According to r2SCAN+rVV10, Cu2C4N2H3SCl (P-1, no. 2) has a volume of 12 Å^3/atom. When it is measured, the volume is 12.34 Å³/atom (298 K, diffraction).
According to r2SCAN+rVV10, KNaSrCl4 (potassium sodium strontium chloride) (Imma, no. 74) has a volume of 29 Å^3/atom.
According to r2SCAN+rVV10, Tl4YAc3S8 (R-3m) has a volume of 30 Å^3/atom.
At the r2SCAN level, TiNbCuAu (P4mm) shows a volume of 16 Å^3/atom.